First-principles data

Task: estimate the r2SCAN+rVV10 result for a (001)-oriented Zr<sub>3</sub>Ru<sub>4</sub>Bi surface (No. 123).
Answer: surface energy per unit area 0.83 J/m²

Task: estimate the DFT-r2SCAN result for Ba4V2O8Te (I-42d).
Answer: magnetic moment per atom 0.00 μB per atom

Task: estimate the r2SCAN+rVV10 result for SiNF (No. 160).
Answer: volumetric mass density 2.99 g/cm³, E<sub>hull</sub> (compound itself excluded from the hull) 117 meV/atom and E<sub>coh</sub> per atom 5.61 eV/atom

Q: What does DFT-r2SCAN give for CsPt<sub>5</sub>SbTe<sub>2</sub> (No. 65)?
A: The volumetric mass density is 11.35 g/cm³, the E<sub>hull</sub> (compound itself excluded from the hull) is 106 meV/atom, the E<sub>coh</sub> per atom is 4.41 eV/atom and the density of states at the Fermi energy is 0.42 per eV per atom.

Task: estimate the the study of adsorption in HSE06+D4 (starting from r2SCAN+rVV10's structures) result for the (010) surface of PdSiSe (Pca21) (slab: large).
Answer: ΔE<sub>ads</sub>(CO) at the HSE06-D4 level -0.78 eV

Q: What does r2SCAN+rVV10 give for a (010)-oriented YSi<sub>3</sub> surface (No. 63)?
A: The surface energy per unit area is 1.14 J/m².

Task: estimate the RPBE result for a (111)-oriented VNi<sub>20</sub>Al<sub>2</sub>B<sub>6</sub> surface (No. 225).
Answer: E<sub>ad</sub> of H using RPBE -0.41 eV, DFT-RPBE OH adsorption energy -0.06 eV and ΔE_H* − ΔE_OH* from RPBE -0.35 eV

Task: estimate the DFT-r2SCAN result for CmC6 (Cmcm).
Answer: bulk modulus K 140 GPa

Q: What does DFT-r2SCAN give for LaAlWO<sub>6</sub> (No. 163)?
A: The volumetric mass density is 6.43 g/cm³, the E<sub>hull</sub> (compound itself excluded from the hull) is 40 meV/atom and the E<sub>coh</sub> per atom is 6.69 eV/atom.

Task: estimate the DFT-HSE06 result for HgBeTe2 (I-42d).
Answer: theoretical energy gap 1.63 eV

Task: estimate the r2SCAN+rVV10 result for the (010) surface of Y2CdSe4 (Cmc21).
Answer: surface energy per unit area 0.80 J/m²

Task: estimate the DFT-r2SCAN result for BaSr<sub>3</sub>Ga<sub>2</sub>Nb<sub>2</sub>O<sub>12</sub> (No. 129).
Answer: bulk modulus K 176 GPa

Task: estimate the DFT-PBEsol result for the (010) surface of Ho2Pt (Pnma).
Answer: WF 3.26 eV

Task: estimate the the study of doping limits (r2SCAN, against HSE06's band edges) result for CuZn<sub>2</sub>Ta<sub>2</sub>N<sub>5</sub> (No. 36).
Answer: E<sub>F</sub> − E<sub>V</sub> at the p-type doping limit 1.73 eV, E<sub>C</sub> − E<sub>F</sub> at the n-type doping limit 1.07 eV and lower of the two doping limits, each measured into the gap from its band edge 1.07 eV

Task: estimate the r2SCAN+rVV10 result for SrSn<sub>2</sub>TeSe<sub>2</sub> (No. 164).
Answer: formation energy per atom -0.99 eV/atom

Q: What does DFT-r2SCAN give for SrZrSiO5 (C2/c) (no spin)?
A: The shear modulus G is 56.2 GPa and the Young's modulus is 146 GPa.

As measured, CaMg2N2 (P-3m1) has a band gap of 3.2 eV (trigonal P-3m1, powder, 300 K, diffuse reflectance).
Q: What does DFT-r2SCAN give for CaMg2N2 (P-3m1)?
A: The theoretical energy gap is 2.79 eV.

Q: What does r2SCAN+rVV10 give for a (01-1)-oriented SrPd(SO<sub>3</sub>)<sub>2</sub> surface (No. 2)?
A: The ionization energy is 7.28 eV.

Q: What does DFT-r2SCAN give for actinium phosphide (AcP) (No. 194)?
A: The formation energy per atom is -1.54 eV/atom.

Task: estimate the DFT-r2SCAN result for a (013)-oriented U<sub>3</sub>Rh<sub>4</sub>P<sub>4</sub> surface (No. 71).
Answer: surface energy per unit area 1.38 J/m²

Q: What does r2SCAN+U+rVV10 give for MnMoTeO<sub>6</sub> (No. 18)?
A: The largest atomic magnetic moment is 4.20 μB, the saturation magnetization is 0.00 T and the energy of the lowest non-ferromagnetic order relative to the ferromagnetic state is -10 meV per magnetic atom.

Q: What does DFT-r2SCAN give for Ag<sub>2</sub>BiCu<sub>4</sub>O<sub>8</sub> (No. 12) (remark: the magnetic order is undecided)?
A: The magnetic moment per atom is 0.07 μB per atom.

Q: What does DFT-r2SCAN give for Zr<sub>27</sub>O<sub>11</sub> (No. 150)?
A: The volumetric mass density is 6.77 g/cm³, the E<sub>hull</sub> (compound itself excluded from the hull) is 86 meV/atom, the E<sub>coh</sub> per atom is 6.52 eV/atom and the density of states at the Fermi energy is 0.45 per eV per atom.

Q: What does a hybrid's calculation of manganese's light (HSE06 ΔSCF on r2SCAN+U's structure, scaled to measurement) give for PbCdI4 (I41/a) (ion: Mn2+)?
A: The photon energy of Mn(II) emission is 2.17 eV.

Task: estimate the r2SCAN+U result for K<sub>2</sub>Ni<sub>2</sub>Si<sub>2</sub>O<sub>7</sub> (No. 193).
Answer: largest atomic magnetic moment 1.73 μB, saturation magnetization 0.00 T and energy of the lowest non-ferromagnetic order relative to the ferromagnetic state -3 meV per magnetic atom

As measured, PdSbSe (P213) has a density of 8.09 g/cm³ (milotaite, calculated from X-ray cell).
Task: estimate the DFT-r2SCAN result for PdSbSe (P213).
Answer: volumetric mass density 7.82 g/cm³, E<sub>hull</sub> (compound itself excluded from the hull) -71 meV/atom, E<sub>coh</sub> per atom 3.49 eV/atom and density of states at the Fermi energy 0.42 per eV per atom

Task: estimate the r2SCAN+rVV10 result for Sr2MgGeTe (P63/mmc).
Answer: magnetic moment per atom 0.00 μB per atom

Task: estimate the DFT-HSE06 result for Li8Hf7N12 (C2/m).
Answer: theoretical energy gap 2.19 eV

Task: estimate the r2SCAN+rVV10 result for CsSc<sub>3</sub>O<sub>5</sub> (No. 47) (no spin).
Answer: formation energy per atom -3.46 eV/atom

Q: What does DFT-r2SCAN give for AcRh<sub>2</sub>Si<sub>2</sub> (No. 139)?
A: The shear modulus G is 68 GPa and the Young's modulus is 170 GPa.

Task: estimate the DFT-r2SCAN result for Ga<sub>12</sub>O<sub>17</sub> (No. 12).
Answer: shear modulus G 58 GPa and Young's modulus 149 GPa

Task: estimate the DFT-r2SCAN result for LiHf<sub>7</sub>Si<sub>7</sub>Te<sub>7</sub> (No. 15).
Answer: volumetric mass density 7.52 g/cm³, E<sub>hull</sub> (compound itself excluded from the hull) 25 meV/atom, E<sub>coh</sub> per atom 5.10 eV/atom and density of states at the Fermi energy 0.25 per eV per atom